K2Hg(BrO3)2(NO3)2 (Pnnm): calculated and measured properties

Volume: calculated: DFT (r2SCAN) 15.1 Å³/atom | measured: 15.30 Å³/atom (diffraction)